Eu3Fe5O12 (Ia-3d): theory against experiment

Net moment: calculated: LDA 0.648 μB/atom; r²SCAN+rVV10 0.65 μB/atom; PBE0 0.65 μB/atom; PBEsol 0.65 μB/atom; HSE06 0.65 μB/atom; BLYP 1.15 μB/atom; r²SCAN+D3 0.65 μB/atom; r²SCAN0 0.65 μB/atom; HSE06+D3 0.65 μB/atom; r2SCAN 0.65 μB/atom; PBE+U 0.65 μB/atom; r²SCANh 0.65 μB/atom; revPBE+D3 0.652 μB/atom; PBE 0.653 μB/atom | expt.: 0.139 μB (saturation moment per atom, garnet, 0 K); 0.138 μB (saturation moment per atom, garnet, 0 K)
Volume: calculated: BLYP 12.82 Å³/atom; PBE0 12.15 Å³/atom; LDA 11.13 Å³/atom; r²SCAN+U 12.26 Å³/atom; HSE06 12.16 Å³/atom; revPBE+D3 12.17 Å³/atom; PBE 12.31 Å³/atom; r2SCAN 12.15 Å³/atom; r²SCAN+rVV10 12.02 Å³/atom; PBEsol 11.7 Å³/atom; PBE+U 12.6 Å³/atom; HSE06+D3 11.92 Å³/atom; B3LYP 12.48 Å³/atom; revPBE 12.71 Å³/atom | expt.: 12.20 Å³/atom (diffraction)
C11: calculated: revPBE 194 GPa; HSE06 266 GPa; PBE0 268 GPa; PBE+D3 208 GPa; r²SCAN+U 257 GPa; PBE+U 222 GPa; PBEsol 212 GPa; B3LYP 252 GPa; PBE 198 GPa; HSE06+D3 279 GPa; LDA 222 GPa; HSEsol 284 GPa; r2SCAN 254 GPa; r²SCANh 271 GPa | expt.: 251 GPa (garnet, single crystal, 300 K)
Young's modulus: calculated: PBE+D3 148 GPa; RPBE 141 GPa; LDA 160 GPa; r²SCAN+U 189 GPa; HSE06 200 GPa; r²SCANh 199 GPa; PBEsol 149 GPa; r²SCAN0 213 GPa; HSE06+D3 205 GPa; HSEsol 207 GPa; r2SCAN 185 GPa; r²SCAN+D3 187 GPa; PBE0 200 GPa; PBE 143 GPa | expt.: 192.6 GPa (garnet, 298 K, Hill average of single-crystal stiffnesses)
C44: calculated: PBE0 75.5 GPa; r2SCAN 68.5 GPa; BLYP 56.8 GPa; r²SCAN0 79.8 GPa; revPBE 55 GPa; HSE06+D3 76.2 GPa; LDA 60 GPa; HSE06 75.4 GPa; RPBE 54.5 GPa; r²SCAN+rVV10 68.6 GPa; PBEsol 57.3 GPa; PBE 55.3 GPa; B3LYP 73.5 GPa; HSEsol 77 GPa | expt.: 76.2 GPa (ultrasonic velocities)
Poisson's ratio: calculated: PBE+U 0.292; PBE0 0.292; r²SCAN+U 0.294; HSE06 0.291; r²SCAN0 0.293; PBE 0.312; BLYP 0.297; r²SCANh 0.295; r²SCAN+rVV10 0.302; HSEsol 0.298; r²SCAN+D3 0.299; PBEsol 0.322; r2SCAN 0.297; LDA 0.307 | expt.: 0.293 (garnet, 298 K, Hill average of single-crystal stiffnesses)